{"compound": "Sr3O2S", "space_group": "P-3m1", "method": "MACE-MPA-0 (machine-learned potential)", "remark": "without LO-TO splitting", "highest-frequency Γ mode without LO–TO splitting [cm^-1]": 372}
{"compound": "monoclinic MgO6Sn5", "space_group": "Cm, No. 8", "method": "MACE-MPA-0+D3(BJ) (machine-learned potential)", "E_f [eV atom⁻¹]": -1.6}
{"compound": "cubic CsF6GeNa", "space_group": "F-43m, No. 216", "method": "GW (G0W0@PBEsol)", "theoretical direct band gap [eV]": 10.34}
{"compound": "L12 Ni3Ge", "space_group": "Pm-3m", "measured": "formation enthalpy = -117 kJ/mol", "method": "PBE", "E_f [eV atom⁻¹]": -0.3}
{"compound": "tetragonal BiNaO6Sn2", "space_group": "P4mm, No. 99", "method": "MACE-MPA-0 (machine-learned potential)", "volume [Å³/atom]": 14}
{"compound": "orthorhombic CN2Nb3", "space_group": "Pmmn, No. 59", "system": "-1% biaxial strain in the (001) plane", "method": "PBE", "longest C–neighbour distance in the first coordination sphere [angstrom]": 2.196, "strain component in the direction normal to (001) [%]": 0.897}
{"compound": "ZrTaNb4N6", "space_group": "C2/m", "system": "at 7.5 GPa", "method": "r2SCAN", "density of electronic states g(E) within roughly 0.4 eV on either side of the Fermi level [states/eV per atom]": 0.288}
{"compound": "Ni2GaSb", "space_group": "Pmn21", "system": "+3.6% biaxial strain in the (001) plane, other dimensions held", "method": "PBEsol", "density of electronic states g(E) within roughly 0.2 eV on either side of the Fermi level [states/eV per atom]": 0.356, "strain energy per atom [meV/atom]": 33.54, "mean in-plane stress σ_∥ (positive = tensile) [GPa]": 9.477}
{"compound": "rhombohedral GaN4ScY2", "space_group": "R-3m, No. 166", "method": "LDA", "theoretical bandgap energy [eV]": 0.5}
{"compound": "Ba2Fe4P3Br3", "space_group": "Amm2", "system": "-1.5% uniaxial strain along [100]", "method": "PET-OMat-S (machine-learned potential)", "volume [Å³/atom]": 24}
{"compound": "orthorhombic CoK2O4Ti", "space_group": "Pmm2, No. 25", "system": "at 8 GPa", "method": "PBEsol", "theoretical bandgap energy [eV]": 0.0}
{"compound": "tetragonal CuIn", "space_group": "P4/mmm, No. 123", "method": "PBE", "density of electronic states g(E) within roughly 0.2 eV on either side of the Fermi level [states/eV per atom]": 0.364}
{"compound": "rhombohedral Bi2GeTe4", "space_group": "R-3m, No. 166", "measured": "band gap = 0.2 eV", "method": "rVV10", "theoretical bandgap energy [eV]": 0.5}
{"compound": "orthorhombic CN4Si2", "space_group": "Aea2, No. 41", "system": "+2.4% biaxial strain in the (001) plane", "measured": "CN4Si2 (Aea2): a = 5.44, b = 13.58, c = 4.81 Å (powder, diffraction, on the paper's own axes)", "method": "PBEsol", "cell length a [angstrom]": 5.640, "cell parameter along the b axis [angstrom]": 14.35, "c-axis lattice parameter [angstrom]": 4.808, "D_calc [g/cm3]": 2.121, "average nearest-neighbor distance [angstrom]": 1.514, "minimum first-shell distance around Si [angstrom]": 1.729}
{"compound": "hexagonal BiCu3InPd", "space_group": "P-6m2, No. 187", "system": "at 8 GPa", "method": "BLYP", "remark": "doubtful", "density of electronic states g(E) within roughly 0.2 eV on either side of the Fermi level [states/eV per atom]": 0.305}
{"compound": "β-Li2O4S", "space_group": "P2_1/c, No. 14", "system": "-2.25% uniaxial strain along [010], other dimensions held", "method": "PBEsol", "remark": "doubtful", "harmonic mean of the directional hole effective masses [m₀]": 5.594}
{"compound": "monoclinic CaCo4Si4Zr", "space_group": "C2/m, No. 12", "system": "-1.5% uniaxial strain along [010]", "method": "PBEsol", "longest Zr–neighbour distance in the first coordination sphere [angstrom]": 3.080, "mean lateral strain ε_lat [%]": 0.454}
{"compound": "PtPdAu6", "space_group": "P4/mmm", "system": "-2.4% biaxial strain in the (001) plane", "method": "EAM (force field)", "strain energy per atom [meV/atom]": 6.599, "mean in-plane stress σ_∥ (positive = tensile) [GPa]": -2.852}
{"compound": "orthorhombic Bi2Ru", "space_group": "Pnnm, No. 58", "method": "PET-MAD-S 1.6 (machine-learned potential)", "bulk modulus B_0 [GPa]": 102}
{"compound": "hexagonal GaS", "space_group": "P6_3mc, No. 186", "system": "+2.25% shear strain between [1-100] and [11-20]", "measured": "unstrained GaS (layered hexagonal, P63/mmc): highest zone-centre phonon = 359 cm⁻¹ (Raman spectroscopy)", "method": "PBE+D3(BJ)", "remark": "without LO-TO splitting", "highest-frequency Γ mode without LO–TO splitting [cm^-1]": 358}
{"compound": "orthorhombic InNi2Sb", "space_group": "Pmm2, No. 25", "system": "at 4 GPa", "method": "PBEsol", "remark": "doubtful", "cell length a [angstrom]": 3.494, "cell parameter along the b axis [angstrom]": 3.481}
{"compound": "cubic perovskite BaO3Sn", "measured": "smallest direct gap = 3.57 eV (cubic perovskite, single crystal, 300 K, STEM-EELS)", "method": "WC", "theoretical direct band gap [eV]": 0.885}
{"compound": "cubic AlMnRuTa", "space_group": "F-43m, No. 216", "method": "vdW-DF-cx", "density of electronic states g(E) within roughly 0.2 eV on either side of the Fermi level [states/eV per atom]": 0.855, "mean Fermi velocity ⟨v_F⟩ [10⁵ m/s]": 2.257, "spin polarization near the Fermi level [%]": -75.96, "highest spin magnetic moment among all atomic sites [μ_B]": 0.874}
{"compound": "trigonal Cd2SSeTe2Zn2", "space_group": "P3m1, No. 156", "method": "revPBE", "theoretical direct band gap [eV]": 0.974}